First-principles data

MgZnO2 (Cm), at 6 GPa by PBE0 -> calculated energy band gap 4.53 eV; vs observed: Mg0.5Zn0.5O (alloy): band gap 4.5 eV (film)
Pt2PAsSe6 (Cm) by rev-vdW-DF2 -> calculated energy band gap 0.00 eV
Cu3Sn (P6_3/mmc) by revPBE -> calculated energy band gap 0.00 eV; vs observed: Cu3Sn (Cmcm): band gap 0 eV (metallic, no gap)
WN2 (P6_3/mmc), +2.4% uniaxial strain parallel to [0001] by PBE0@PBE -> calculated energy band gap 2.31 eV
1T-HfS2 (P-3m1), +2.4% biaxial strain in the (0001) plane by rSCAN -> calculated energy band gap 1.05 eV; vs observed: unstrained HfS2 (CdI2-type layered hexagonal, P-3m1): band gap 2.01 eV (single crystal, 300 K, optical absorption)
BiScO3 (P4mm), at 2 GPa by rev-vdW-DF2 -> calculated energy band gap 1.31 eV
ScGaO3 (R3c) by RPBE -> calculated energy band gap 3.70 eV
WMoTe4 (Pmma) by LDA (VWN) -> calculated energy band gap 0.76 eV
Mo3InTe3 (P63/m), +2% uniaxial strain along [11-20], other dimensions held by hybrid DFT (HSE06) -> calculated energy band gap 0.00 eV; vs observed: unstrained Mo3InTe3 (P63/m): band gap 0 eV (a metal, no gap)
vacancy-ordered double perovskite Cs2SnCl6, +1.5% equibiaxial strain in (001) by GW (G0W0 from PBE) -> calculated energy band gap 5.25 eV; vs observed: unstrained Cs2SnCl6 (Fm-3m): optical gap 4.39 eV (powder, UV-vis absorption edge)
LiLaHfTiO6 (F-43m) by PBE0 -> calculated energy band gap 4.70 eV
Al3NPAs (P3m1) by HSEsol -> calculated energy band gap 0.00 eV
Al2PCl (P-6m2), on the lattice of Ga2PCl by HSE03 -> calculated energy band gap 1.18 eV
Cd4S3Se (P3m1) by HSE06@PBE -> calculated energy band gap 1.64 eV
Zn2HfZrO6 (P4/mmm) by DFT (PBE) -> calculated energy band gap 0.00 eV
sylvanite AuAgTe4 by DFT (r2SCAN) -> calculated energy band gap 0.00 eV; vs observed: band gap 0 eV (metallic, no gap)
MnSe2 (Pa-3), +3% equibiaxial strain in (001) by HSE03 (remark: not the ground state) -> calculated energy band gap 0.00 eV
GaAlO3 (Cm), +0.8% uniaxial strain parallel to [001] by HSEsol -> calculated energy band gap 4.90 eV; vs observed: GaAlO3 (alloy, R-3c): band gap 6.45 eV (film, XPS energy-loss onset)
CrP (I4/mmm) by DFT (PBE) -> calculated energy band gap 0.00 eV
In2AlP3 (I-4m2) by HSE03 -> calculated energy band gap 1.80 eV
Sn3MgO4 (Amm2), -0.8% equibiaxial strain in (001) by optB88-vdW -> calculated energy band gap 0.96 eV
FePb2TaO6 (Fm-3m), +2% equibiaxial strain in (111) by hybrid DFT (HSE06) -> calculated energy band gap 2.86 eV
MoWS4, sheet, +6% biaxial strain in its plane by DFT-LDA -> calculated energy band gap 0.63 eV
PbZrO3 (P4mm) by AM05 -> calculated energy band gap 2.15 eV
Ga2AlAs3 (Imm2) by DFT (PBE) -> calculated energy band gap 0.88 eV
ScNbS2Se2 (P3m1) by r²SCAN+rVV10 -> calculated energy band gap 0.00 eV
LuGa2AlS6 (R3) by HSE06@PBE -> calculated energy band gap 2.12 eV
Ca2VN3 (C2/c), +2.25% equibiaxial strain in (001) by hybrid DFT (HSE06) -> calculated energy band gap 2.74 eV
BiOF (R-3m) by GW (G0W0 from PBE) -> calculated energy band gap 4.07 eV; vs observed: BiOF (P4/nmm): band gap 3.6 eV (direct)
Ga3AlP2As2 (Cm) by DFT (PBE) -> calculated energy band gap 0.89 eV
TiW2NbSi4 (Pmm2), +0.8% uniaxial strain parallel to [100] by revTPSS -> calculated energy band gap 0.00 eV
TiCrC2 (R-3m), -2.4% uniaxial strain parallel to [0001] by WC -> calculated energy band gap 0.00 eV